First-principles data

Formula, Symmetry, Case, Functional, Remark, Result, experiment
Ca6ZrSe8, Fm-3m, at 2 GPa, r2SCAN+D3(BJ)-ATM, -, volume 25.8 Å^3/atom, -
HfPtAg, I4mm, -, HSE06, -, theoretical band gap 0.00 eV, -
LuO3, Cmcm, +2% biaxial strain in the (001) plane, r²SCAN, -, lowest Γ-point phonon frequency excluding acoustic modes (imaginary reported as negative) -258.6 cm⁻¹, -
Ga2SbTe3Se, Cm, -, r²SCAN, doubtful: the cell and its end members may not have kept one structure, ΔH_mix relative to Ga2SbSe4 (I4/m) and Ga2SbTe4 (I4/m) 1.972 meV per atom, -
LuRhF6, R-3, -, r²SCAN, -, lowest Γ-point phonon frequency excluding acoustic modes (imaginary reported as negative) 123.0 cm⁻¹; one-third of the trace of the high-frequency dielectric tensor 2.642; orientationally averaged refractive index in the long-wavelength limit 1.625, -
Sn4AsI5, C2/m, -, r²SCAN, -, volume 38.0 Å^3/atom, -
Ba3PbSbSe2Br, Immm, -, LDA, doubtful: it includes the strain energy of another functional's geometry, ΔH_mix relative to Ba4SbSe2Br (I4/mmm) and Pb4SbSe2Br (I4/mmm) 10.92 meV per atom, -
Ca4RuIr3Ga2Si2, Fmm2, -, r2SCAN+rVV10, doubtful: it includes the strain energy of another functional's geometry, formation energy from the elements -0.73 eV/atom, -
LiO2Cl, Cmcm, -, evGW0@r2SCAN, -, theoretical band gap 7.19 eV, -
Mg4InGaSb2N8, Pm, -, r²SCAN, -, hole effective mass (harmonic mean over directions) 0.523 mₑ; frequency of the highest optical mode at Γ in the computed cell 725.8 cm⁻¹; ΔH_mix relative to Mg2InSbN4 (Pmn21) and Mg2GaSbN4 (Pmn21) 8.495 meV per atom, -
SrGeN2, I-42d, -, PET-OMat-S+D3(BJ) (machine-learned potential), -, elastic stiffness constant C44 73.09 GPa; ν (Hill average) 0.287; longitudinal sound speed in the polycrystalline material 5.930 km/s; aggregate shear-wave velocity VS 3.243 km/s; Debye temperature from elastic constants 443.1 K, -
YScCTe, P-3m1, -, PET-MAD-S 1.6 (machine-learned potential), -, elastic stiffness constant C44 75.93 GPa; ν (Hill average) 0.191; longitudinal sound speed in the polycrystalline material 5.702 km/s; aggregate shear-wave velocity VS 3.524 km/s; Debye temperature from elastic constants 424.9 K, -
Mg3ZnSn2O8, P-3m1, -, SCAN+rVV10, -, CBM effective mass 0.31 mₑ, -
LiAg3, Pm-3m, -, r²SCAN, -, volume 16.5 Å^3/atom, -
MgMoAu2, P4/mmm, -, PET-OMAD-S (machine-learned potential), -, lowest Γ-point phonon frequency excluding acoustic modes (imaginary reported as negative) 79.25 cm⁻¹, -
K2YBiS4, P2/m, -, PET-OMAD-S (machine-learned potential), -, volume 25.8 Å^3/atom, -
LuSc3O6, R-3, -, r²SCAN, -, CBM effective mass 1.37 mₑ, -
V2AlC MAX phase, P63/mmc, -1% uniaxial strain along [11-20], HSE06, without LO-TO splitting, highest Γ-point phonon frequency 724 cm⁻¹, -
Ag2Au, Cmcm, -, PBEsol, -, electronic density of states near the Fermi level (within about 0.2 eV) 0.287 states/eV per atom; ħω_p (directional average) 7.975 eV; (ρλ)_avg over directions 9.403 10⁻¹⁶ Ω m², -
ThCr2Si2-type LaCo2P2, I4/mmm, at 6 GPa, vdW-DF2, -, net magnetic moment μ 0.17 μ_B/atom, "LaCo2P2 (I4/mmm): net moment = 0.184 μB/atom (at 2 K, from Arrott plots of the magnetisation, on a single crystal)"
ecandrewsite (ZnTiO3), -, -, SOGGA, -, formation energy from the elements -2.43 eV/atom, formation enthalpy = -309.1 kcal/mol (298 K)
TiSi3C4, P3m1, at 2.5 GPa, r²SCAN, -, cell parameter a 3.114 Å; length of lattice vector c 10.36 Å; mass density 3.439 g/cm3; average nearest-neighbour interatomic distance 1.899 Å; min. Si–1NN distance 1.871 Å; longest Si–neighbour distance in the first coordination sphere 1.900 Å, -
Al4N2PAs, P3m1, on the lattice of Ga4N2PAs, r²SCAN, -, electronic density of states near the Fermi level (within about 0.2 eV) 0.047 states/eV per atom, -
ScAgZnAl, F-43m, "+3% biaxial strain in the (001) plane, other dimensions held", PBEsol, -, lowest Γ-point phonon frequency excluding acoustic modes (imaginary reported as negative) 106.5 cm⁻¹, -
GaNbO4, F-43m, "+1.5% uniaxial strain along [110], other dimensions held", HSE06, -, theoretical smallest valence-to-conduction band gap at the same k-point 6.531 eV, -
chalcopyrite MgSnAs2, -, -, PBEsol, -, volume 27.6 Å^3/atom, -
Mg2HfO4, C2/m, -0.75% biaxial strain in the (100) plane, HSE06, -, theoretical smallest valence-to-conduction band gap at the same k-point 5.571 eV, -
SrMgCu2Zn2, P-3m1, -, PBEsol, -, formation energy from the elements -0.15 eV/atom, -
Ca6Mg2O, Fm-3m, -, PET-OMAD-S (machine-learned potential), -, incompressibility 27 GPa, -
Hf3Se2Te4, P-3m1, -, rVV10, -, mass density 7.558 g/cm3; average nearest-neighbour interatomic distance 2.848 Å; cell parameter a 3.925 Å; length of lattice vector c 19.83 Å; mean distance between the hafnium site and the 6 closest atoms 2.848 Å, -
YCuGa2Al4, P4/mmm, -, LDA, -, theoretical band gap 0.00 eV, -
CsK2Rb2F5, C2/m, -, PBEsol, without LO-TO splitting, highest Γ-point phonon frequency 243 cm⁻¹, -